First-principles data

Ba1 Cu2 O3 Se1 Ti1 in #1 / rev-vdW-DF2 / calculated minimum direct band gap 1.815 eV
Cu1 La1 P1 in #194 / TM / formation energy per atom -1.04 eV atom⁻¹
Cu1 Ge1 Hf1 Si1 in #129 / DFT (PBEsol) / C33 202.5 GPa / C44 108.3 GPa / Poisson's ratio (Hill) 0.240 / aggregate compressional wave velocity V_P 5.254 km/s / polycrystalline transverse sound velocity 3.074 km/s / Debye characteristic temperature from elastic data 408.5 K
I1 Li1 Mg1 Te1 in #160 / DD-RSH-CAM / calculated minimum direct band gap 4.322 eV
zinc blende mercury selenide, biaxial ε_∥ = +1%, (110) plane / PBEsol+D3 / lowest ω_opt(Γ) (< 0 if imaginary) 132.9 1/cm
Hg3 Pb1 Se4 in #215 / r2SCAN meta-GGA / m_e* 0.39 mₑ
ordered MgHf₀.₅Zr₀.₅Rh₂ in #123 / SCAN+rVV10 / calculated bandgap 0.00 eV
Cl4 Cs4 I1 Tl1 in #87 / HISS+SOC / calculated bandgap 3.96 eV
ordered Ge₀.₄Sn₀.₆ in #160, biaxial ε_∥ = +3%, (0001) plane / HSE06 hybrid DFT / cell volume per atom 31.4 Å³/atom
CaPt3Cu2 in P6/mmm / TM / cell volume per atom 16.7 Å³/atom
Al2 Ta2 Ti1 in #127 / HSE06 hybrid DFT / lowest ω_opt(Γ) (< 0 if imaginary) 98.96 1/cm
ordered In₀.₅Ga₀.₅As₀.₂₅Sb₀.₇₅ in #115 / HSEsol / lowest ω_opt(Γ) (< 0 if imaginary) 45.62 1/cm
Hf1 Pt1 Se6 Ti1 in #149 / r2SCAN meta-GGA (remark: doubtful) / ⟨ε_∞⟩ 15.25 / directionally averaged long-wavelength refractive index 3.905
C1 Hf2 N3 Nb2 in #65 / r2SCAN meta-GGA / density of electronic states g(E) within roughly 0.2 eV on either side of the Fermi level 0.303 states/eV per atom
WAlO4 in C2/m, +1.5% shear strain between [100] and [010] / r2SCAN meta-GGA (remark: without LO-TO splitting) / top zone-centre optical mode 895 1/cm
Na3AuTe2 in R-3c / r2SCAN meta-GGA / directionally averaged hole effective mass (harmonic mean) 0.820 mₑ
ordered Mg₀.₂Zn₀.₈O in #119 / r2SCAN meta-GGA / cell volume per atom 11.8 Å³/atom
Al1 Ca3 O1 in #221, in the unit cell of Ca₃InO / DFT (PBEsol) / density of electronic states g(E) within roughly 0.2 eV on either side of the Fermi level 0.728 states/eV per atom
TaAs in I41md, +0.5% uniaxial strain along [001] / r2SCAN+SOC / cell volume per atom 17.4 Å³/atom
ordered Cd₀.₄Zn₀.₆S₀.₂Se₀.₈ in #8 / DFT-LDA / m_e* 0.08 mₑ
Ge4 Nb1 Ti4 Zr3 in #38 / PET-OMat-S (machine-learned potential) / cell volume per atom 17.7 Å³/atom
Al3 W1 in #123 / EAM (force field) / cell volume per atom 16.9 Å³/atom
Y2Cu3Zn in R-3m, on the lattice of Y2Ir3Zn / vdW-DF-cx / density of electronic states g(E) within roughly 0.2 eV on either side of the Fermi level 0.648 states/eV per atom
CsTl2InBr4 in P2/m / DFT (PBEsol) (remark: without LO-TO splitting) / top zone-centre optical mode 102 1/cm
Cd4 S5 Te2 Zn3 in #160, biaxial ε_∥ = +1%, (0001) plane / DFT (PBEsol) (remark: without LO-TO splitting) / top zone-centre optical mode 318 1/cm
ordered Fr₃TeSe₀.₅S₀.₅ in #143 / DFT (PBEsol) / lowest ω_opt(Γ) (< 0 if imaginary) 33.00 1/cm
Zr4Te3S in Pm / DFT (PBEsol) (remark: doubtful: the cell and its end members may not have kept one structure) / excess enthalpy over a mechanical mixture of Pnma ZrTe and Pnma ZrS 82.01 meV per atom
CsAlH₄ (cesium aluminum hydride) in #216 / DFT (PBEsol) / static dielectric constant κ 5.8
Na3TeH in Pm-3m / r2SCAN meta-GGA / a-axis length 4.721 Å / crystallographic density D_x 3.119 g cm⁻³ / nearest-neighbor distance averaged over all atoms 2.556 Å [measured: a = 4.763 Å (cubic antiperovskite, 300 K, synchrotron powder XRD)]
Hg1 P2 in #33 / DFT (PBEsol) / calculated minimum direct band gap 1.322 eV
ordered Zr₀.₅Ti₀.₅Ta₂Mo₃ in #12 / PET-OMat-S (machine-learned potential) / B_0 196 GPa
Co1 Ta2 in #140, biaxially strained by +2% in the (110) plane, cell otherwise fixed / HSE06 hybrid DFT / lowest ω_opt(Γ) (< 0 if imaginary) 46.45 1/cm